Crystal  Symmetry  Case  Theory  Calculated energy gap [eV]  expt.
HfSn$_{2}$GeO$_{8}$  No. 6  on the lattice of HfTi2GeO8  HSE06  3.8  -
Ba2NBr  R-3m  -  PBEsol  1.0  -
TaTiWC$_{3}$  No. 107  -  r2SCAN  0.0  -
In$_{2}$PBr  No. 160  -  PBE0@PBE  2.3  -
Al2AsSb  P3m1  -1% biaxial strain in the (0001) plane  GW (G₀W₀@PBE)  0.9  -
ordered PbS$_{0.5}$Se$_{0.5}$  No. 123  +3% uniaxial strain along [001]  HSE06@PBE  0.5  unstrained PbS0.5Se0.5 (alloy, Fm-3m): band gap 0.33 eV (300 K)
beta-Si3N4  P63/m  -2.4% biaxial strain in the (0001) plane  PBE  3.7  unstrained Si3N4 (amorphous): band gap 5.0 eV (stoichiometric)
ordered SnS$_{1.25}$Se$_{0.75}$  No. 160  -2.25% uniaxial strain along [1-100], other dimensions held  LDA  0.2  unstrained SnS1.25Se0.75 (alloy, P-3m1): optical gap 1.71 eV (300 K, piezoreflectance)
MoSeTe  No. 187  +1% biaxial strain in the (0001) plane  HSE06@PBE  1.0  -
tetragonal Sr$_{2}$MgWO$_{6}$  -  -  HSE06@PBE  4.8  band gap 3.6 eV (powder, diffuse reflectance)
AuIn  No. 65  at 6 GPa  r2SCAN  0.0  AuIn (phase not stated) at ambient pressure: band gap 0 eV (a metal, no gap)
3C-GeC  -  +2% biaxial strain in the (001) plane, other dimensions held  GW (G₀W₀@PBE)  2.1  -
β-GaS  No. 194  +3% biaxial strain in the (0001) plane, other dimensions held  r2SCAN+D3(BJ)  1.6  unstrained GaS (P63/mmc): band gap 2.5 eV
ordered Ta$_{0.5}$Nb$_{0.5}$P  No. 7  Pc order with 38% unlike pairs  HSE03  0.0  -
ThNi$_{5}$  No. 191  +0.75% biaxial strain in the (0001) plane  LDA  0.0  unstrained ThNi5 (Haucke compound, P6/mmm): band gap 0 eV (a metal, no gap)
MgCuSnGeO$_{6}$  No. 146  -  PBEsol  0.0  -